Simulation summary

strontium lanthanum copper oxide (Sr₅La₇Cu₁₂O₃₆) (space group C2) by r2SCAN → formation energy -1.98 eV atom⁻¹
α-zirconium nitride iodide (space group Pmmn) by vdW-DF3-opt2 → mean atomic volume 24.1 Å³ per atom
barium chlorobromide (space group P4/nmm) by an estimate of Eu²⁺'s light (r²SCAN+U ΔSCF and a learned potential's force constants) → predicted Stokes shift ΔS for Eu²⁺ 0.10 eV, est. emission FWHM (Eu²⁺, 300 K) 120 meV
RbSiF₅ (space group Pnma) by r2SCAN → magnetization M 0.00 μ_B/atom
Ga₂HgSeS₃ (space group P2) by optB86b-vdW → mean atomic volume 23.4 Å³ per atom
lithium rhodium selenide (LiRhSe₂) (space group R3̄m) by r2SCAN → crystallographic density D_x 6.04 g/cm^3, formation energy with respect to competing phases 56 meV/atom, crystal binding energy relative to isolated atoms 3.83 eV atom⁻¹
cesium lithium titanium oxide (Cs₄LiTiO₄) (space group I4̄) by PBE → crystallographic density D_x 2.33 g/cm^3, formation energy with respect to competing phases 49 meV/atom, crystal binding energy relative to isolated atoms 4.09 eV atom⁻¹, D(E_F) 0.16 per eV per atom
ThIF₃ (space group Pnma) by r²SCAN+rVV10 → formation energy -3.63 eV atom⁻¹
lithium scandium molybdenum nitride (Li₂ScMoN₃) (space group R3̄m) by the learned potential PET-MAD, at its own relaxed structure and not DFT's → V_0 (MLIP-relaxed structure) 9.48 Å³ per atom, formation energy from a machine learning potential at its own optimized geometries -1.126 eV atom⁻¹, formation energy with respect to competing phases, with relaxations and energies from the same ML interatomic potential 65 meV/atom
PdTl (space group Pm-3m), (110) surface by PET-MAD, on a structure that it relaxed and DFT didn't → MLIP adsorption energy E_ads of H at the MLIP-relaxed geometry -0.12 eV
BaTh₄Co₄ intermetallic (space group Pmmn) by r²SCAN+rVV10 → magnetization M 0.00 μ_B/atom
ZIF (M = Mg, 2-position = Cl, 4,5-positions = F) by PBE-D3 → static relative permittivity 2.06, mass per unit volume 1.16 g/cm^3, largest cavity diameter (LCD) 10.3 angstrom